When Ba2MgB2O6 in R-3m, no. 166 is calculated with a hybrid's calculation of manganese's light (HSE06 ΔSCF on r2SCAN+U's structure, scaled to measurement), the photon energy of Mn(II) emission is 2.02 eV.
We ran r2SCAN+U on Mn3ZnTeO10 in P42nm, no. 102 and found that its formation enthalpy is -1.6 eV atom⁻¹.
When Mo5Ba6AsO24 in P-1, no. 2 is calculated with hybrid DFT (HSE06), the calculated band gap E_g is 5.5 eV.
When cuprous nitrate in Cc, no. 9 is calculated with r2SCAN+U+rVV10, the mean atomic volume is 12 A^3/atom.
We ran hybrid DFT (HSE06) on RbPO3 in Cmcm and found that its calculated direct band gap is 6.48 eV.
We ran r2SCAN+rVV10 on Sr2Pb6La4V5S22 in P-1 and found that its G-modulus is 25 GPa and its Young's modulus of elasticity is 66 GPa.
When intermetallic TiPd2(103) surface in I4/mmm, no. 139 is calculated with DFT (r2SCAN), the work function Φ is 4.4 eV.
When Sn3Co8Mn3BaAs2 in P4/mmm, no. 123 is calculated with DFT (r2SCAN), the mean atomic volume is 15 A^3/atom.
We ran r2SCANh on Lu2Ni2O7 in Fd-3m and found that its mean atomic volume is 10 A^3/atom.
We ran DFT (r2SCAN) on the scandium indium sulfide ScInS2 in C2/c, no. 15 and found that its net magnetization is 0.0 μ_B/atom.
When CdI2-type zirconium(IV) telluride is calculated with r2SCAN+D4, the density is 6.08 g cm⁻³, the formation energy ΔE_cp relative to the most competing phases is -78 meV per atom and the total density of states (TDOS) at E_F is 0.17 per eV per atom. When ZrTe2 (P-3m1) is measured, the density is 6.38 g/cm³.
When the copper molybdenum oxide Cu2MoO4 in Cmc21, no. 36 is calculated with r2SCAN+U, the G-modulus is 28 GPa and the Young's modulus of elasticity is 75 GPa.
We ran r2SCAN+rVV10 on the magnesium beryllium boride Mg3BeB16 in Pm, no. 6 and found that its calculated band gap E_g is 0.1 eV.
When Ba2HgTeO6 in C2/m is calculated with DFT (r2SCAN), the bulk modulus B_0 is 97 GPa.
We ran DFT (r2SCAN) on GeNb2Mo2S8 in Cmce, no. 64 and found that its G-modulus is 46 GPa and its Young's modulus of elasticity is 111 GPa.
We ran hybrid DFT (HSE06) on AgZn3GaS5 in P1 and found that its calculated direct band gap is 2.80 eV, its calculated fundamental gap including spin–orbit effects is 2.79 eV, its density is 4.28 g cm⁻³ and its formation energy ΔE_cp relative to the most competing phases is 12 meV per atom.